rhombohedral AsBiNa2O6 [R-3] by r²SCAN → volume 11 Å³/atom
trigonal F6In2Zr [P-3m1] by r²SCAN → formation energy -3.1 eV/atom
orthorhombic ClGaS [Pca2_1] by GGA-PBE → calculated least direct gap 3.23 eV
Li3Ru6Zn2P6 [I4mm] by r²SCAN → magnetic moment 0.0 μB/atom
tetragonal Ba2O6PaSc [P4/mmm] by r²SCAN → density 6.79 g/cm³, cohesive energy 6.75 eV/atom
(As4S6)(AsCl3)(SCl4) [P1] by r2SCAN+D4 → volume 28 Å³/atom
rhombohedral BBiO3 [R-3c] by r²SCAN → volume 13 Å³/atom [observed: BBiO3 (P21/c): volume = 13.07 Å³/atom (diffraction)]
cubic NaO3Sb [Fd-3m] by r²SCAN → volume 14 Å³/atom [observed: volume = 13.27 Å³/atom (diffraction)]
hexagonal Cr2Cs3Te6Tl3 [P-62m] by r²SCAN → volume 45 Å³/atom
triclinic Cs5MnO4 [P-1] by r²SCAN → volume 27 Å³/atom
orthorhombic Ba2CuO5Tc [Pmmm] by r2SCAN+rVV10 → magnetic moment 0.0 μB/atom
cubic Cl4O4OsTh [F-43m] by r2SCAN+rVV10 → magnetic moment 0.0 μB/atom